First-principles data

SevenNet-0+D3(BJ) (machine-learned potential) gives C<sub>4</sub>H<sub>16</sub>B<sub>5</sub>NO<sub>11</sub> [P1] (ε<sub>biax</sub> = -0.75% in the (001) plane) a volume of 9.2 Å³ per atom. Experiment gives unstrained C4H16B5NO11 (P1) a volume of 9.50 Å³/atom (120 K, diffraction). optB88-vdW gives AgKIn<sub>2</sub>O<sub>2</sub> [Cm] (remark: doubtful: it relaxed to a cell whose proportions differ from the given one's by over 8%) a theoretical band gap of 0.00 eV. HSE06+D3 gives C6H18BGaO [P21/c] a shortest distance from O to its first shell of neighbours of 1.450 Å and a longest distance from O to its first shell of neighbours of 1.451 Å. DFT (r2SCAN) predicts that Ag2ZnSiTe4 [I-4] has a formation energy of -0.23 eV per atom.